PBEsol+D3 predicts that ordered Cd0.5Hg0.5S0.5Te0.5 (P3m1, trigonal) (+1% strain along [0001], no Poisson relaxation) has a lowest optical-branch frequency at the BZ center (negative for an imaginary mode) of 15.86 cm⁻¹. DFT (LDA) gives ordered W0.5Mo0.5S0.25Se1.75 (Pm, monoclinic) ((001)-plane biaxial strain: +4.5%) a calculated energy gap of 0.3 eV. DFT (r2SCAN) predicts that ordered Cd0.75Zn0.25S (P3m1, trigonal) has a D_calc of 4.595 g/cc, an average nearest-neighbor distance of 2.465 angstrom, a lattice parameter a of 4.066 angstrom, a lattice parameter c of 13.40 angstrom and a ⟨d⟩ from the Cd site to its 4 NNs of 2.529 angstrom. HSE06@PBE predicts that a free-standing 2D crystal of BiSb3Te6 has a calculated minimum vertical band gap of 1.269 eV. DFT-PBEsol gives GaN (uniaxial [1-100] strain of -2.4%) an avg. transverse strain εT of 0.609 %. PET-OMAD-S+D3(BJ) (machine-learned potential) predicts that wurtzite AlN (P63mc) (+1.5% biaxial strain in the (0001) plane) has a mean atomic volume of 10 A^3/atom. Measurements on unstrained AlN (P63mc) find a volume of 10.43 Å³/atom (diffraction). DFT-PBEsol gives Pt4Mn3Al (Im-3m, cubic) (lattice fixed to that of Ni4Mn3Al) a density of electronic states g(E) within roughly 0.2 eV on either side of the Fermi level of 1.043 states/eV per atom, a spin polarization near EF of -41.42 %, an elastic stiffness constant C11 of 221.2 GPa, an elastic stiffness constant C12 of 484.0 GPa, an elastic stiffness constant C44 of 209.2 GPa and a largest local spin magnetic moment μ_spin of 3.071 μ_B. PBE+D3(BJ) predicts that TiPtS2Se2 (Pm) has a lattice parameter a of 5.656 angstrom, a lattice parameter b of 3.537 angstrom, a lattice parameter c of 5.826 angstrom, a D_calc of 6.627 g/cc, an average nearest-neighbor distance of 2.416 angstrom and a β angle of the conventional unit cell of 90.47 degrees. DFT-PBEsol predicts that In2Al5AsSb4P2 (Cm, monoclinic) has a lattice parameter a of 18.39 angstrom, a lattice parameter b of 4.228 angstrom, a lattice parameter c of 10.38 angstrom, a D_calc of 4.383 g/cc, an average nearest-neighbor distance of 2.523 angstrom and a β angle of the conventional unit cell of 111.9 degrees. DFT-PBEsol gives Ag2Ge2O3 (R-3m) (at 6 GPa) (remark: without LO-TO splitting) a maximum zone-center phonon frequency (no LO-TO splitting) of 694 cm⁻¹. vdW-DF-cx predicts that WMoN2F2 (P-6m2) has a density of electronic states g(E) within roughly 0.2 eV on either side of the Fermi level of 1.224 states/eV per atom. DFT-PBEsol gives ordered Cd0.5Zn0.5Sc2O4 (F-43m, cubic) a D_calc of 4.652 g/cc, an average nearest-neighbor distance of 2.077 angstrom, a lattice parameter a of 8.851 angstrom and a ⟨d⟩ from the Sc site to its 6 NNs of 2.110 angstrom. PW91+U gives CsMnI3 (P6_3/mmc, hexagonal) a largest local spin magnetic moment μ_spin of 4.560 μ_B. Measurements on CsMnI3 (P63/mmc) find an ordered moment of 3.7 μB (powder, for Mn, neutron diffraction). SCAN gives KGaSiO4 (P6_3, hexagonal) a hole eff. mass (directional harmonic avg.) of 2.550 m_0. MACE-MPA-0 (machine-learned potential) gives Pd3NiGe2Si2 (Pm, monoclinic) a mean atomic volume of 15 A^3/atom. optB88-vdW predicts that ordered Cs0.5Rb0.5Cl0.5I0.5 (P4mm, tetragonal) ((001)-plane biaxial strain: -1.2%) has an electron effective mass of 0.38 m_0.